First-principles data

WC gives a 2D slab of WNbS₄ a density of states within about 0.4 eV of the Fermi energy of 0.435 states/eV per atom.
DFT (PBEsol) gives a neutral Sb monovacancy in monoclinic In₃AsSb₂ in Cm, monoclinic (+2.25% biaxial strain in the (001) plane, 30-atom supercell) an avg. 1NN radial relaxation around the defect (+ outward, − inward) of -0.269 Å and a maximum host-atom displacement of 0.714 Å.
DFT (PBEsol) gives CsCl-type nickel monoaluminide a density of states within about 0.4 eV of the Fermi energy of 0.428 states/eV per atom.
rev-vdW-DF2 gives a neutral Te-on-Se antisite in trigonal MoSeTe in P-3m1, trigonal (biaxial ε∥ = +1.2%, (0001) plane in the ordered lattice's basis, cell size 24 atoms, μi at pure-element values) a defect formation enthalpy ΔHf of 0.5 eV.
DFT (PBEsol) predicts that Si3Ge2C3 in Fmm2 has an atomic volume of 13 Å3/atom.
r2SCAN meta-GGA gives a 2D slab of manganese phosphorus trisulfide (remark: not the ground state) a calculated electronic band gap of 0.4 eV.
rev-vdW-DF2 gives the (010) surface plane of orthorhombic PdSeS in Pca2₁, orthorhombic (slab thickness = 17.6 Å) (remark: doubtful: it includes the strain energy of another functional's geometry) a surface energy per unit area of 0.7 J m⁻².
PW91 gives the (110) surface plane of galena (lead sulphide) in Fm-3m, cubic (slab thickness = 18.8 Å) (remark: doubtful: it includes the strain energy of another functional's geometry) a surface energy per unit area of 0.4 J m⁻².
optB86b-vdW gives the (001) surface plane of orthorhombic Ta₂ZrC₃ in Immm, orthorhombic (slab thickness = 19.3 Å) (remark: doubtful: it includes the strain energy of another functional's geometry) a surface energy per unit area of 4.0 J m⁻².
DFT (PBE) gives a (110) film of InAs (about 9 Å thick, with N for the outermost As) an electron affinity of 4.6 eV.
DFT-LDA predicts that the (11-20) surface plane of rhombohedral Al₃BAs₄ in R3m, rhombohedral (slab thickness = 9.6 Å) has an average nearest-neighbor distance of 2.277 Å, a film thickness measured between the outermost atomic centers of 8.522 Å and a separation of the closest pair of atoms of 2.019 Å.
DFT (PBEsol) predicts that ZrNbC2 in R-3m has an atomic volume of 12 Å3/atom.
HSE03 predicts that the (001) surface plane of monoclinic indium niobate (slab thickness = 5.1 Å) has a valence band maximum below the vacuum level of 7.8 eV.
WC predicts that the (010) surface plane of wolframite-type scandium tantalate (slab thickness = 11.3 Å) has a valence band maximum below the vacuum level of 6.8 eV.
PBE+D3(BJ) predicts that monoclinic BiSb₃Se₃Te₃ in Pm, monoclinic has an atomic volume of 29 Å3/atom.
HSE06@PBE gives the (110) surface plane of zinc blende gallium(III) phosphide in F-43m, cubic (slab thickness = 15.6 Å) a valence band maximum below the vacuum level of 5.7 eV. Measurements on it find an ionisation energy of 6.01 eV ((110) face).